{"formula": "wolframite-type MgMoO4", "xc": "revPBE+D3", "remark": "of the electrons alone, at long wavelengths", "refractive index": 2.19, "birefringence": 0.281, "measured": "MgMoO4 (C2/m): refractive index = 1.84 (powder, at 589 nm, greatest principal value, grain immersion in white light)"}
{"formula": "rock-salt YS", "xc": "revPBE+D3", "elastic constant C33 [GPa]": 272, "elastic constant C44 [GPa]": 22.1, "elastic constant C66 [GPa]": 22.1, "measured": "C44 = 30 GPa"}
{"formula": "SrFe12O19", "sg": "P63/mmc", "xc": "PBEsol", "remark": "the same as without the splitting, since it is a metal in PBEsol", "highest phonon at Γ with LO-TO splitting [cm⁻¹]": 694}
{"formula": "skutterudite CeFe4P12", "xc": "PBE+D3", "volume [Å³ per atom]": 13}
{"formula": "antiferroelectric KCN", "xc": "LDA, Reuss's bound, as under hydrostatic pressure", "bulk modulus [GPa]": 21, "measured": "KCN (cubic, Fm-3m): bulk modulus = 14.3 GPa (single crystal, 298 K, derived from single-crystal elastic constants)"}
{"formula": "fcc Rh", "xc": "LDA", "longitudinal speed of sound [km/s]": 6.59, "transverse speed of sound [km/s]": 3.75, "Debye temperature [K]": 522, "measured": "longitudinal speed of sound = 6190 m/s, transverse speed of sound = 3465 m/s, or 3.465 km/s (polycrystal, 293 K), Debye temperature = 480 K (low-temperature value)"}
{"formula": "K2Hg3Sn2S8", "sg": "Aea2", "xc": "r2SCAN", "volume [Å³ per atom]": 28, "measured": "volume = 27.20 Å³/atom (293 K, diffraction)"}
{"formula": "Fe2P-type Pt2Ge", "xc": "r²SCAN+D3", "volume [Å³ per atom]": 15}
{"formula": "gahnite (ZnAl2O4)", "xc": "LAK", "remark": "without LO-TO splitting", "top optical phonon [cm⁻¹]": 788, "measured": "highest zone-centre phonon = 758 cm⁻¹ (single crystal, Raman)"}
{"formula": "monoclinic TlGaSe2", "case": "geometry from r2SCAN plus rVV10 nonlocal correlation", "xc": "r²SCAN with spin-orbit coupling", "calculated band gap [eV]": 1.3, "measured": "band gap = 1.95 eV (monoclinic, indirect)"}
{"formula": "rock-salt CeS", "xc": "LDA", "volume [Å³ per atom]": 22, "measured": "volume = 24.11 Å³/atom (diffraction)"}
{"formula": "cubic SiP2", "xc": "HSE06+D3", "lattice constant a [Å]": 5.618, "measured": "a = 5.705 Å (pyrite)"}
{"formula": "rhombohedral CsGeI3", "sg": "No. 160", "xc": "LAK", "energy of formation [eV per atom]": -0.9}
{"formula": "tetragonal URu2Si2", "sg": "No. 139", "xc": "MS2", "energy of formation [eV per atom]": -0.6}
{"formula": "witherite (BaCO3)", "xc": "HSEsol", "energy of formation [eV per atom]": -2.4, "measured": "formation enthalpy = -1213 kJ/mol (at 298 K)"}
{"formula": "cubic TaC", "xc": "MS2", "isotropic shear modulus [GPa]": 233, "isotropic Young's modulus [GPa]": 572, "isotropic Poisson's ratio": 0.227, "elastic constant C11 [GPa]": 786, "elastic constant C12 [GPa]": 130, "elastic constant C13 [GPa]": 130, "measured": "shear modulus = 221 GPa, Young's modulus = 550 GPa, Poisson's ratio = 0.24 (298 K), C11 = 550 GPa (B1, single crystal, neutron data), C12 = 150 GPa (B1, single crystal, neutron data)"}
{"formula": "CoSb2O6", "sg": "P42/mnm", "xc": "vdW-DF3-opt2", "lattice constant a [Å]": 4.680, "lattice constant c [Å]": 9.453, "measured": "a = 4.64, c = 9.25 Å (trirutile)"}
{"formula": "gaspéite (NiCO3)", "xc": "vdW-DF-cx", "spin moment of Ni [μB]": 1.52, "measured": "ordered moment = 1.9 μB (for Ni, at 4.5 K, by neutron diffraction, on a powder)"}
{"formula": "skutterudite CoAs3", "sg": "Im-3", "xc": "HSE06", "energy of formation [eV per atom]": -0.3}
{"formula": "orthorhombic SbSBr", "sg": "No. 62", "xc": "B3LYP", "remark": "it relaxed far from the starting structure", "calculated least direct gap [eV]": 2.74, "measured": "band gap = 2.2 eV (single crystal, photoconductivity spectrum)"}
{"formula": "TeI4", "sg": "I41/amd", "case": "on the r2SCAN+rVV10 structure", "xc": "B3LYP", "remark": "it relaxed far from the starting structure", "calculated least direct gap [eV]": 2.64}
{"formula": "monoclinic CaAlSiN3", "sg": "No. 9", "xc": "PBE0", "volume [Å³ per atom]": 12}
{"formula": "wolframite InTaO4", "xc": "MS2", "bulk modulus [GPa]": 185, "measured": "bulk modulus = 179 GPa (wolframite)"}
{"formula": "lacunar spinel GaMo4S8", "sg": "No. 216", "xc": "vdW-DF-cx", "volume [Å³ per atom]": 18, "measured": "volume = 17.77 Å³/atom (diffraction)"}